Calculated properties

Task: estimate the vdW-DF2 result for PdPt3GeSi3 in #6 (under biaxial strain of +3% in the (100) plane).
Answer: density of states N(E) averaged over approximately E_F ± 0.2 eV 0.367 states/eV per atom and avg. in-plane stress (+ = tension) 3.775 GPa

Q: What does SevenNet-0 (machine-learned potential) give for barium bismuth tantalum oxide (Ba2BiTaO6) in #123?
A: The formation energy is -2.44 eV/atom.

Task: estimate the revTPSS result for calcium ruthenium trioxide in #140.
Answer: density of states N(E) averaged over approximately E_F ± 0.2 eV 0.693 states/eV per atom, spin polarization near E_F -38.32 % and highest spin moment of any atom 0.348 Bohr magnetons

Task: estimate the DFT (PBEsol) result for a 2D sheet of BiSbSe3.
Answer: hole eff. mass (directional harmonic avg.) 0.442 m₀

Q: What does DFT (r2SCAN) give for iridium cobalt silicide (IrCo3Si8) in #166 (7.5 GPa)?
A: The density of states N(E) averaged over approximately E_F ± 0.4 eV is 0.291 states/eV per atom.

Q: What does PBE+D3(BJ) give for BiSbS3 in #5 (under biaxial strain of +2.4% in the (100) plane) (remark: doubtful: it relaxed to a cell whose proportions differ from the given one's by over 8%)?
A: The mean atomic volume is 25.0 A^3/atom.

Q: What does Stillinger-Weber (force field) give for wurtzite mercuric sulfide?
A: The mean atomic volume is 25.1 A^3/atom.
Measurements on HgS (F-43m) find a volume of 25.05 Å³/atom (diffraction).

Q: What does DFT (r2SCAN) give for aluminum (initial structure: fcc)?
A: The incompressibility is 93 GPa.
As measured, it has a bulk modulus of 77 GPa (fcc).

Task: estimate the DFT (LDA) result for molybdenum hafnium sulfide (MoHfS4) in #187.
Answer: incompressibility 60 GPa

Task: estimate the DFT (PBE) result for diamond-structure metallic lead.
Answer: density of states N(E) averaged over approximately E_F ± 0.2 eV 0.307 states/eV per atom and ⟨v_F⟩ 7.663 10⁵ m/s

Task: estimate the SevenNet-l3i5 (machine-learned potential) result for Sr2SbNbO6 in #123.
Answer: lowest optical phonon frequency at Γ (imaginary shown as negative) -86.40 cm⁻¹

Q: What does DFT (PBE) give for intermetallic TiTaRu2 in #123?
A: The density of states N(E) averaged over approximately E_F ± 0.2 eV is 0.827 states/eV per atom and the ⟨v_F⟩ is 2.977 10⁵ m/s.

Task: estimate the DFT (LDA) result for GeSi3O8 in #12 (+2% axial strain in the [001] direction).
Answer: longest Si bond length in the first coordination shell 1.841 angstrom and average transverse strain -0.601 %

Q: What does DFT (PBEsol) give for In2BSbAs2 in #44 (remark: doubtful: the gap is so narrow that the bands may be crossed or inverted)?
A: The theoretical energy band gap is 0.04 eV.

Q: What does DFT (LDA) give for phi-AgIn2 in I4/mcm (-0.8% biaxial strain in the (001) plane)?
A: The mean atomic volume is 21.0 A^3/atom.
Experiment gives unstrained AgIn2 (I4/mcm) a volume of 22.17 Å³/atom (diffraction).

Q: What does DFT (PBEsol) give for tin niobium titanium oxide (Sn2NbTiO6) in #107 (under biaxial strain of +3% in the (001) plane)?
A: The ε_zz (z normal to the (001) plane) is -4.824 %.

Q: What does PET-OMat-S (machine-learned potential) give for cobalt palladium silicide (CoPd3Si4) in #6?
A: The incompressibility is 154 GPa.

Task: estimate the GFN1-xTB (tight binding) result for tin germanide (Sn3Ge2) in #127.
Answer: mean atomic volume 18.5 A^3/atom

Task: estimate the PBE+D3(BJ) result for BaPbO2 in R-3m.
Answer: C44 7.26 GPa, isotropic Poisson ratio (VRH) 0.349, longitudinal acoustic velocity (polycrystalline average) 3.127 km s⁻¹, polycrystalline transverse sound velocity 1.507 km s⁻¹ and Θ_D (elastic) 171.7 K

Q: What does HSE06@PBE give for magnesium niobate in #136 (under biaxial strain of -1.5% in the (001) plane)?
A: The theoretical energy band gap is 4.25 eV.
When unstrained MgNb2O6 (Pbcn) is measured, the optical gap is 4.2 eV (single crystal, 15 K, optical absorption edge).

Task: estimate the DFT (r2SCAN) result for Hf2WMo3N6 in P3m1 (at 6 GPa).
Answer: density of states N(E) averaged over approximately E_F ± 0.4 eV 0.376 states/eV per atom

Task: estimate the DFT (PBEsol) result for bismuth ruthenium oxide (BiRuO3) in #160.
Answer: mean atomic volume 12.6 A^3/atom

Task: estimate the DFT (LDA) result for hafnium tin sulfide (HfSnS4) in #164.
Answer: theoretical energy band gap 0.79 eV

Task: estimate the DFT (PBEsol) result for zirconium niobium nitride (ZrNbN2) in #187.
Answer: mean atomic volume 11.2 A^3/atom

Q: What does DFT (PBEsol) give for palladium indium arsenide (Pd5InAs) in #123 (under biaxial strain of -1.5% in the (001) plane)?
A: The mean atomic volume is 15.6 A^3/atom.

Task: estimate the DFT (PBE) result for B2 cobalt monosilicide (remark: doubtful: it includes the strain energy of another functional's geometry).
Answer: E − E(P213) 205.8 meV/atom

Q: What does MEAM (force field) give for hcp rhodium metal in #194 (4.5 GPa)?
A: The lowest optical phonon frequency at Γ (imaginary shown as negative) is 174.5 cm⁻¹.

Q: What does DFT (PBE) give for hcp yttrium?
A: The density of states N(E) averaged over approximately E_F ± 0.2 eV is 1.998 states/eV per atom and the ⟨v_F⟩ is 2.671 10⁵ m/s.

Task: estimate the revPBE result for Ge3Sn3Si2 in #8.
Answer: density of states at the Fermi level 0.034 states/eV per atom

Task: estimate the DFT (PBEsol) result for Zn3PbSeSTe2 in #8.
Answer: mean atomic volume 26.4 A^3/atom

Task: estimate the MS2 result for a 2D sheet of niobium tungsten sulfide (NbWS4) (both in-plane lattice constants changed by +3.6%).
Answer: density of states N(E) averaged over approximately E_F ± 0.2 eV 0.374 states/eV per atom

Task: estimate the DFT (PBE) result for In2BAsSb2 in #156.
Answer: mean atomic volume 28.0 A^3/atom